Within DFT-PBEsol, the UVC₂(100) surface [Pnma, no. 62] (8.3 Å slab) (remark: doubtful: differences from other cells or methods may come from unequal k-meshes, smearings or other settings) is found to have a largest local magnetic moment (spin contribution) of 1.285 μB. Cs₇Fe₄F₁₅ [P2₁/c, no. 14] was studied in DFT-PBEsol, where its largest local magnetic moment (spin contribution) equals 3.492 μB. RhPd5Au3 [Imm2] was studied in MS-PBEl (remark: doubtful: the run may have ended in a false, metastable or unconverged electronic or spin state), where its largest local magnetic moment (spin contribution) equals 0.000 μB. Mg4Zn3NiO8 [P3m1] was studied in DFT-HSE06, where its largest local magnetic moment (spin contribution) equals 1.700 μB. Within DFT (LDA), MnBi₂Te₄ [P-1, no. 2] (remark: not the ground state) is found to have a largest local magnetic moment (spin contribution) of 4.031 μB. In the lab, MnBi2Te4 (R-3m) shows an ordered moment of 4.04 μB (for Mn, 10 K, neutron powder diffraction). The (001) surface of V2TiO5 [Cmcm] (4.9 Å film) was studied in DFT-r2SCAN (remark: doubtful: the result may have an error that comes from the set-up or the analysis), where its largest local magnetic moment (spin contribution) equals 1.430 μB. Within DFT-HSE06, the (100) surface of H2MnOCl2 [Pnma] (8.9 Å film) (remark: doubtful: the result may have an error that comes from the set-up or the analysis) is found to have a largest local magnetic moment (spin contribution) of 4.442 μB. A C-for-N substitution (C_N) (site 2 of 3) in Ca₃N₂ [C2/m, no. 12] (sublattice concentration 1/12) was studied in DFT-PBEsol (remark: doubtful: two programs disagree under PBEsol), where its largest local magnetic moment (spin contribution) equals 0.600 μB. Within DFT-PBEsol, a W-for-U substitution (W_U) in LiCaUF₈ [I-4, no. 82] (sublattice concentration 1/4) is found to have a largest local magnetic moment (spin contribution) of 1.002 μB. The (11-20) surface of EuAl2Ge2 [P-3m1] (4.2 Å film) was studied in HSE12, where its largest local magnetic moment (spin contribution) equals 6.972 μB. Within DFT-PBEsol, Ca₆RuO₈ [I4/mmm, no. 139] is found to have a largest local magnetic moment (spin contribution) of 1.235 μB. A sheet of VOBr₂ [Immm, no. 71] (N = 2 layers) was studied in TM, where its largest local magnetic moment (spin contribution) equals 1.031 μB. Within BLYP+U, PrZnSbO [P4/nmm, no. 129] is found to have a largest local magnetic moment (spin contribution) of 1.912 μB. NiCO5 [P1] was studied in DFT-HSE06 (remark: doubtful: the run may have ended in a false, metastable or unconverged electronic or spin state), where its largest local magnetic moment (spin contribution) equals 1.627 μB and its harmonic average of the effective mass of holes over crystal directions equals 2.689 m_0. Within r2SCAN+rVV10, the (100) surface of RbK2OsO4 [I-4m2] (9.5 Å film) is found to have a largest local magnetic moment (spin contribution) of 0.574 μB. BaMg₂MnSe₄ [P2₁/m, no. 11] was studied in N12, where its largest local magnetic moment (spin contribution) equals 3.941 μB. Within DFT-r2SCAN, EuMg₂H₆ [P4/mmm, no. 123] is found to have a largest local magnetic moment (spin contribution) of 6.779 μB. Fe₂Ni₇ [P-31m, no. 162] was studied in DFT-HSE06, where its largest local magnetic moment (spin contribution) equals 3.286 μB. Within DFT-r2SCAN, a sheet of CrOCl [Pmmn, no. 59] (1L nanosheet) is found to have a largest local magnetic moment (spin contribution) of 2.911 μB. N substituting for O (5-fold site) in Ca6TiO8 [Fm-3m] (12.5% N) was studied in vdW-DF-C09 (remark: doubtful: the cells may be in different spin or electronic states, so their differences needn't come from the stated change), where its largest local magnetic moment (spin contribution) equals 0.681 μB. the BaReF₆(11-20) surface [R-3m, no. 166] (11.2 Å slab) was studied in r2SCAN+rVV10, where its largest local magnetic moment (spin contribution) equals 1.755 μB. Fr₂CuF₅ [P4/mmm, no. 123] was studied in r2SCAN+D3(BJ) (remark: doubtful: a reported test of magnetic order or of stability may not show what is said of it), where its largest local magnetic moment (spin contribution) equals 1.147 μB. Within DFT-r2SCAN, the Cs₂TlMnCl₆(110) surface [Fm-3m, no. 225] (7.5 Å slab) is found to have a largest local magnetic moment (spin contribution) of 3.742 μB. the MgCrF₆(11-20) surface [P312, no. 149] (7.2 Å slab) was studied in DFT-r2SCAN, where its largest local magnetic moment (spin contribution) equals 1.965 μB. Within DFT (LDA), Mo₃VSeTe₇ [P3m1, no. 156] (remark: doubtful: the moment doesn't fit the electron count, so bands are partly filled on this k-mesh) is found to have a largest local magnetic moment (spin contribution) of 0.831 μB. NpBr₃ [P6₃/m, no. 176] was studied in LDA+U, where its largest local magnetic moment (spin contribution) equals 4.037 μB. the ZnRhF₆(10-10) surface [R-3, no. 148] (5.8 Å slab) was studied in DFT-HSE06, where its largest local magnetic moment (spin contribution) equals 0.616 μB. the Cs₂InCrI₆(110) surface [Fm-3m, no. 225] (12.5 Å slab) was studied in DFT-HSE06 (remark: not the ground state), where its largest local magnetic moment (spin contribution) equals 3.396 μB. FrCuCl₃ [C2/c, no. 15] was studied in DFT (LDA), where its largest local magnetic moment (spin contribution) equals 0.479 μB. La₂MoO₅ [I4/m, no. 87] was studied in r2SCAN+rVV10, where its largest local magnetic moment (spin contribution) equals 0.379 μB. Within DFT-HSE06, the ScInCrF₆(100) surface [C2, no. 5] (5.8 Å slab) is found to have a largest local magnetic moment (spin contribution) of 3.299 μB. Within AM05, a neutral In vacancy (site 1 of 2) in In2Ga3P4Sb [P1] (30-atom cell) is found to have a largest local magnetic moment (spin contribution) of 0.280 μB.